Ce4AuN4Br3 in Amm2
functional: hybrid DFT (HSE06)
theoretical E_g (direct): 2.10 eV
theoretical E_g^SOC: 2.02 eV
theoretical lowest direct bandgap including spin-orbit interaction: 2.05 eV

cubic perovskite PbHfO₃
functional: hybrid DFT (HSE06)
theoretical E_g (direct): 3.50 eV
theoretical E_g^SOC: 3.12 eV
theoretical lowest direct bandgap including spin-orbit interaction: 3.12 eV
measured: PbHfO3 (perovskite, Pbam): band gap = 3.4 eV (optical measurement)

SrZrO3 in P4/mbm
functional: hybrid DFT (HSE06)
theoretical E_g (direct): 5.06 eV
theoretical E_g^SOC: 4.79 eV

Rb₄UBr₇ in C2/m
functional: hybrid DFT (HSE06)
theoretical E_g (direct): 2.65 eV

SnGeTe₂ in R3̄m
functional: hybrid DFT (HSE06)
theoretical E_g (direct): 0.46 eV
theoretical E_g^SOC: 0.18 eV
theoretical lowest direct bandgap including spin-orbit interaction: 0.23 eV

RuAsTe in P2₁/c
functional: hybrid DFT (HSE06)
theoretical E_g (direct): 1.15 eV
theoretical E_g^SOC: 0.73 eV
theoretical lowest direct bandgap including spin-orbit interaction: 1.14 eV

RaZnPH in P3m1
functional: hybrid DFT (HSE06)
theoretical E_g (direct): 2.30 eV
theoretical E_g^SOC: 2.10 eV
theoretical lowest direct bandgap including spin-orbit interaction: 2.29 eV

ScSeS in P-1
functional: GW (G₀W₀@r²SCAN)
theoretical E_g (direct): 2.17 eV
quasiparticle residue at the top of the valence band: 0.76
CBM quasiparticle weight Z: 0.75
theoretical E_g^SOC: 2.15 eV
theoretical lowest direct bandgap including spin-orbit interaction: 2.16 eV

LiFePO₄ in Pnma
functional: r²SCAN+U
theoretical E_g (direct): 3.37 eV

Ba4HfAs4 in P42/nmc
functional: hybrid DFT (HSE06)
theoretical E_g (direct): 1.39 eV
theoretical E_g^SOC: 1.28 eV
theoretical lowest direct bandgap including spin-orbit interaction: 1.29 eV

Sc(NH₃)₂Cl₃ in P1̄
functional: r²SCAN+rVV10
theoretical E_g (direct): 4.39 eV

RbScSe4 in P4/nbm
functional: hybrid DFT (HSE06)
theoretical E_g (direct): 1.60 eV
theoretical E_g^SOC: 0.91 eV